formula	space group	case	method	remark	result	measured
Mg3ZnSi4N8	#1	-	PET-OMAD-S (machine-learned potential)	-	average volume per atom 11 Å³/atom	-
GaSbP6	#160	(11-20) slab, slab thickness = 10.9 Å	DFT (PBEsol)	-	surface energy γ 0.5 J/m2	-
alpha-CsCl	Pm-3m	-	DFT (LDA)	-	formation energy per atom -2.2 eV atom⁻¹	formation enthalpy -442.8 kJ/mol (298 K)
Hf3Ge3N4O6	#38	-	MACE-MPA-0+D3(BJ) (machine-learned potential)	-	GH 65.47 GPa; E_Hill 171.4 GPa; highest Γ-point phonon frequency of the simulation cell 708.1 cm⁻¹; Hill-averaged Poisson ratio 0.309; polycrystalline longitudinal sound velocity 5.628 km/s; transverse acoustic velocity vT in polycrystalline form 2.959 km/s	-
InN	-	(11-20) slab, roughly 7 angstroms thick	SCAN	-	ionization potential 5.6 eV	-
SnSiO4	#5	-	DFT (PBE)	-	formation energy per atom -2.0 eV atom⁻¹	-
TiSnSe4	#156	Sn_{i}^{0} center, pure-element reservoirs, 24-atom supercell	r²SCAN+rVV10	doubtful: it includes the strain energy of another functional's geometry	E_form 1.0 eV	-
ZnSe	-	(11-20) slab, roughly 8 angstroms thick	DFT (LDA)	-	electron affinity (EA) 4.0 eV	-
AlH3	#167	-	DFT (PBE)	-	formation energy per atom 0.0 eV atom⁻¹	formation enthalpy -12 kJ/mol (298 K, calorimetry)
TiZrTe4	#10	free-standing 2D crystal, 2-layer	RPBE	doubtful: the k-mesh, or the interpolation on it, may be too coarse	DOS within ~0.2 eV of EF 0.306 states/eV per atom	-
WMo7N8	#187	-	SevenNet-l3i5 (machine-learned potential)	-	bulk elastic modulus 377 GPa	-
W4As3Te2I3	Pm	-	DFT (LDA)	-	DOS within ~0.4 eV of EF 0.467 states/eV per atom	-
GeSb2Se4	-	As substituting for Se (site 4 of 4) in a sheet, 1 in 16	r²SCAN+rVV10	doubtful	total spin moment per cell 0.333 μB; maximum local spin moment 0.031 μB	-
K2PdAs2	#63	-	hybrid DFT (HSE06)	-	computed band gap Eg 1.6 eV	-
Ta2O5	#65	(010) slab, slab thickness = 6.5 Å	DFT (PBE)	-	computed band gap Eg 1.9 eV	bulk Ta2O5 (Amm2): band gap 4.0 eV (powder, diffuse reflectance)
rock-salt ZnO	#225	(110) slab, slab thickness = 15.1 Å	PBEsol+D3(BJ)	-	computed Eg (direct) 0.272 eV	bulk ZnO (P63mc): band gap 3.2 eV (bulk)